Calculated properties

When tetragonal CrB in I41/amd is calculated with MACE-MPA-0 (machine-learned potential), the cell volume per atom is 8.2 Å3/atom. Experiment gives CrB (Cmcm) a volume of 8.50 Å³/atom (diffraction).

We ran GW (G0W0 from PBE) on monoclinic ordered Ge0.75Si0.25O2 in C2, #5 ((001) plane strained biaxially by +2%) and found that its calculated minimum direct band gap is 6.743 eV.

We ran rev-vdW-DF2 on monoclinic Cd1 Ge1 O4 Sn2 in Cm, #8 and found that its lattice parameter a is 4.905 Å, its b-axis length is 4.652 Å, its length of lattice vector c is 11.31 Å, its mass density is 6.340 g/cc, its mean NN distance is 2.106 Å and its β (conventional cell) is 99.22 degrees.

When hexagonal ordered GaSe0.5S0.5 in P-6m2, #187 (at a pressure of 2 GPa) is calculated with SevenNet-0+D3(BJ) (machine-learned potential), the cell volume per atom is 21.7 Å3/atom.

We ran PET-OMAD-S (machine-learned potential) on hexagonal zirconium nitride in P6_3/mmc, #194 ((0001) plane strained biaxially by +1.6%) and found that its cell volume per atom is 12.0 Å3/atom. Experiment gives unstrained ZrN (Fm-3m) a volume of 11.99 Å³/atom (diffraction).

When monoclinic Cd1 O6 Si2 Sn1 in C2/c, #15 ((001) plane strained biaxially by -2.4%) is calculated with HSE06@PBE, the calculated Eg is 4.30 eV.

We ran DFT (PBE) on trigonal Mg3 N6 Si2 Sn1 in P31m, #157 ((11-20) plane strained biaxially by +1%) and found that its cell volume per atom is 12.2 Å3/atom.

We ran HSE06@PBE on TaNbO5 in I4mm and found that its calculated Eg is 3.17 eV.

We ran PBE+D3+SOC on CdHgS2 in R3m and found that its formation energy per atom is -0.65 eV/atom.

We ran MACE-MPA-0 (machine-learned potential) on tetragonal O2 Sn1 Zn1 in P4mm, #99 (remark: doubtful: it includes the strain energy of another functional's geometry) and found that its formation energy per atom is -1.27 eV/atom.

We ran DFT (PBEsol) on tetragonal O5 V1 W1 in I4mm, #107 (at a pressure of 4.5 GPa) and found that its calculated Eg is 0.00 eV.

We ran GFN1-xTB (tight binding) on wurtzite indium phosphide in P6_3mc, #186 (+1.6% strain applied along the [1-100] axis) and found that its cell volume per atom is 26.9 Å3/atom. In experiments on unstrained InP (F-43m), the volume is 25.03 Å³/atom (diffraction).

When L12 Cu3Ag in Pm-3m, #221 ((001) plane strained biaxially by +1%) is calculated with DFT (PBEsol), the cell volume per atom is 12.8 Å3/atom.

When magnesium oxide ((001) plane strained biaxially by +2.4%) is calculated with DFT (PBE), the ΔE vs. the undeformed cell is 9.138 meV atom⁻¹ and the average in-plane stress (tensile positive) is 6.279 GPa.

When ruthenium (+2% biaxial strain parallel to (0001), zero out-of-plane strain) is calculated with EAM (force field), the frequency of the lowest Γ-point optical mode (negative values denote imaginary frequencies) is 190.1 cm⁻¹.

We ran DFT (PBEsol) on Ni3SO6 in R3 (remark: not the ground state) and found that its electron effective mass is 3.49 m_e.

We ran DFT (PBEsol) on tetragonal ordered Sn0.1Si0.4Ge0.5 in I-4m2, #119 and found that its formation energy per atom is 0.05 eV/atom.

We ran MACE-MPA-0 (machine-learned potential) on orthorhombic Br1 Mg1 Ni1 P1 in Pmm2, #25 (remark: doubtful: it relaxed to a cell whose proportions differ from the given one's by over 8%; without LO-TO splitting) and found that its ω_max(Γ) is 311 cm⁻¹.

We ran DFT-LDA on tetragonal Al1 La2 O6 Ru1 in P4/mmm, #123 (at a pressure of 6 GPa) and found that its lattice parameter a is 3.793 Å, its length of lattice vector c is 7.568 Å, its mass density is 7.652 g/cc, its mean NN distance is 2.024 Å, its smallest first-neighbour distance of aluminum is 1.811 Å and its longest center-to-vertex distance in the Al coordination polyhedron is 1.897 Å.

When cubic Au1 Mn1 in Pm-3m, #221 is calculated with SevenNet-l3i5 (machine-learned potential) (remark: not the ground state), the bulk modulus is 136 GPa.

We ran DFT (PBE) on RbSr2AsI2 in P-6m2 and found that its C13 is 9.61 GPa, its C33 is 45.00 GPa and its C44 is 11.54 GPa.

We ran DFT (PBEsol) on SnSiC2 in P3m1 and found that its static dielectric constant ε0 is 12.0.

When tetragonal indium antimonide in P4/mmm, #123 (at a pressure of 1.5 GPa) is calculated with DFT (PBEsol), the volume strain εV is -2.733 %.

When rhombohedral ordered Cd0.5Zn0.5S in R3m, #160 is calculated with DFT (PBE) (remark: doubtful), the static dielectric constant ε0 is 10.1.